First-principles data

K₄Cu₂Te₂S(101) in Pbcn, #60 was studied in r2SCAN (remark: perhaps lowered by a distortion), where its specific surface energy equals 0.23 J/m². Mn₂Pt₆B in Fm3̄m, #225 was studied in r2SCAN (remark: the magnetic order is undecided), where its net magnetic moment μ equals 1.08 μ_B/atom. Within r2SCAN+rVV10, CsHfReN4 in P63 is found to have an atomic volume of 21.1 Å3/atom. Within r2SCAN, thallium(III) sulfide in P3m1, #156 is found to have an atomic volume of 26.4 Å3/atom. Within r2SCAN+rVV10, Ba₄Bi₂Te(001) in I4̄2d, #122 (remark: may be polar) is found to have a specific surface energy of 0.64 J/m². Within r2SCAN+U+rVV10, Fe₂O(NO₃)₄(100) in C2, #5 is found to have a specific surface energy of 0.18 J/m². Within r2SCAN, La₃ScMo₈Al₁₆ in I4/mmm, #139 is found to have an enthalpy of formation of -0.34 eV/atom. Within r2SCAN+rVV10, LaOs₂B₂ in P6₂22, #180 is found to have a modulus of rigidity (G) of 40 GPa and an E of 112 GPa. CaGdTl₂ in Amm2, #38 was studied in r2SCAN, where its atomic volume equals 29.4 Å3/atom. Hydrogen at an interstitial site in Sr₃ZrGe₂O₉ in P3̄m1, #164 was studied in r2SCAN, where its E_bind (single H interstitial) equals -2.28 eV, its relaxation volume of one H interstitial equals 20.0 Å3 and its change in total magnetic moment of the cell on adding one H atom equals 1 μ_B. Within r2SCAN+U, LiCuO₂ in C2/m, #12 is found to have a modulus of rigidity (G) of 49 GPa and an E of 126 GPa. antimony pentoxide in C2/c, #15 (spin polarisation off) was studied in r2SCAN, where its enthalpy of formation equals -1.42 eV/atom. In the lab, Sb2O5 (C2/c) shows a formation enthalpy of -971.9 kJ/mol (298 K, Barin thermochemical tables). Within r2SCAN, BaTa₅Ru₄ in P4/nmm, #129 is found to have an enthalpy of formation of -0.23 eV/atom. Within r2SCAN+U, Li₄MoO₅(111) in C2/c, #15 is found to have a specific surface energy of 0.56 J/m². CoGeTeO₆ in P4₂nm, #102 was studied in r2SCAN, where its atomic volume equals 10.3 Å3/atom. KNaBaO₂ in P2₁/m, #11 was studied in r2SCAN+rVV10, where its atomic volume equals 18.7 Å3/atom.